DFT results

TPSS predicts that Cd4HfSnO8 (P2/m, no. 10) has a mean electron effective mass of 0.19 m_e.

DFT (PBEsol) gives In2GaAl3N6 (P3m1, no. 156) (under 10 GPa pressure) a mean electron effective mass of 0.19 m_e.

PBE+D3(BJ) predicts that ordered W0.5Mo0.5Se1.5Te0.5 (P3m1, no. 156) (+2% equibiaxial strain in (0001)) has a lattice constant a of 3.394 Å, a lattice constant c of 25.75 Å, a density of 8.330 g/cm³, a mean distance to the nearest neighbour of 2.577 Å, a shortest distance from Te to its first shell of neighbours of 2.704 Å and a longest distance from Te to its first shell of neighbours of 2.712 Å.

SCAN predicts that Cd2SeTe (P-4m2) has a calculated smallest direct gap of 0.814 eV.

PET-OMat-S (machine-learned potential) gives InAlNSb (P3m1, no. 156) a shear modulus (Hill average) of 18.81 GPa, a Young's modulus (Hill average) of 51.43 GPa, an elastic constant C11 of 86.61 GPa, an elastic constant C12 of 58.38 GPa, an elastic constant C13 of 40.44 GPa and an elastic constant C33 of 131.1 GPa.

DFT (PBEsol) gives ordered Sc0.6In0.4N (I4/mmm, no. 139) a formation energy of -1.17 eV/atom.

SevenNet-0 (machine-learned potential) predicts that a two-dimensional structure of ordered W0.5Mo0.5S2 (in-plane uniaxial ε = +3%, ⊥ shortest lattice translation, other dimensions kept constant) has an energy relative to the unstrained cell of 8.898 meV/atom and a uniaxial stress, positive in tension of 3.185 N/m.

DFT-LDA gives Sb4SeTe5 (C2/m) (-0.5% uniaxial strain along [100]) an energy relative to the unstrained cell of 0.102 meV/atom and a uniaxial stress, positive in tension of -0.199 GPa.

LAK gives ordered PtPdGe0.5Si1.5 (Pm, no. 6) a calculated band gap of 0.00 eV.

optB88-vdW predicts that Ta2HfNbCo6Ge2 (P3m1, no. 156) has a calculated band gap of 0.00 eV.

DFT (PBEsol) gives PtAg3 (Pm-3m, no. 221) a volume of 16.1 Å³/atom.

PET-OMat-S (machine-learned potential) predicts that LaNiIn2 (Cmmm, no. 65) has a bulk modulus of 69 GPa.

PET-OMat-S+D3(BJ) (machine-learned potential) predicts that CdHg3Br8 (P-42m) has a formation energy of -0.77 eV/atom.

PET-OMAD-S (machine-learned potential) predicts that hexagonal La2O3 (P-3m1) (+4.5% shear strain between [1-100] and [11-20]) (remark: without LO-TO splitting) has a highest zone-center phonon frequency of 355 cm-1. Measurements on unstrained La2O3 (P-3m1) find a highest zone-centre phonon of 408 cm⁻¹ (single crystal, Raman spectroscopy).

AM05 predicts that BaSrZr2O6 (Amm2) (+2.4% uniaxial strain along [001], other dimensions held) (remark: doubtful) has a hole mass (harmonic mean over directions) of 1.422 m_e.

r2SCAN meta-GGA predicts that Au2CuSn3 (P63/mcm, no. 193) (+3% equibiaxial strain in (0001)) has a density of states within about 0.4 eV of the Fermi level of 0.350 states/eV per atom.

r2SCAN+rVV10 gives HfZrSi2O8 (Pmmm) a formation energy of -3.03 eV/atom.

DFT (PBE) predicts that ordered Cd2P3I0.5Cl0.5 (C2, no. 5) has a volume of 24.1 Å³/atom.

DFT (PBEsol) gives MgAlSi (P4/nmm, no. 129) a density of states within about 0.2 eV of the Fermi level of 0.346 states/eV per atom.

HSE06@PBE gives PbGePBr (Pmn21, no. 31) (-1% equibiaxial strain in (010)) a calculated band gap of 0.75 eV.

DFT (PBE) predicts that AlCu (R-3m, no. 166) (remark: doubtful) has a density of states within about 0.2 eV of the Fermi level of 0.291 states/eV per atom and a mean Fermi velocity of 8.450 10⁵ m/s.

PET-OMat-S (machine-learned potential) predicts that LuTaO4 (P-4m2) has a volume of 11.2 Å³/atom. Measurements on LuTaO4 (P2/c) find a volume of 11.92 Å³/atom (diffraction).

DFT (PBE) predicts that Ga3ScO6 (R-3, no. 148) (R-3 chemical order, 50% hetero-pairs) has a formation energy of -2.20 eV/atom.

r2SCAN meta-GGA predicts that Li3Co2NiO6 (C2/m, no. 12) ((001) in-plane biaxial strain of +1.6%, no out-of-plane cell relaxation) has a largest spin moment on one atom of 1.039 μB.